First-principles data

[HISS] tetragonal Ba5Ca in P4/mmm: calculated bandgap = 0.00 eV
[AM05] CaWO4 in I41/a: mean electronic dielectric constant ε∞ = 3.830, polarization-averaged long-wavelength refractive index = 1.957, optical birefringence (extraordinary minus ordinary) = 0.017 [expt.: electronic permittivity = 3.75 (scheelite, along c), refractive index = 1.92 (scheelite, at 589 nm, mean index), size of the birefringence = 0.016 (scheelite, single crystal, at 589 nm)]
[DFT (PBEsol)] tetragonal Sc3Ru2Al in P4/mmm: ΔEf = -0.56 eV per atom
[r²SCAN+D3(BJ)] triclinic RbTaOIBr3 in P1 (remark: doubtful): hole effective mass mh* harmonically averaged over directions = 1.149 m0
[r2SCAN meta-GGA] rhombohedral LaScO3 in R-3, with the lattice vectors of LaLuO3: softest optical mode frequency at q = 0 (negative if unstable) = 107.7 cm-1, mean electronic dielectric constant ε∞ = 4.344, polarization-averaged long-wavelength refractive index = 2.084, optical birefringence (extraordinary minus ordinary) = -0.061 [expt.: LaScO3 (Pnma): refractive index = 2.15 (film, ellipsometry at 400 nm)]
[r2SCAN meta-GGA] trigonal Li4Se3S in P3m1: cell volume per atom = 18.7 Å³ per atom
[mBEEF] Rb2InScS4 in P2/m: calculated lowest direct band-gap energy E_dir = 2.308 eV
[HSE06+D3(BJ)] trigonal HfW3Se7Te in P3m1: calculated bandgap = 0.00 eV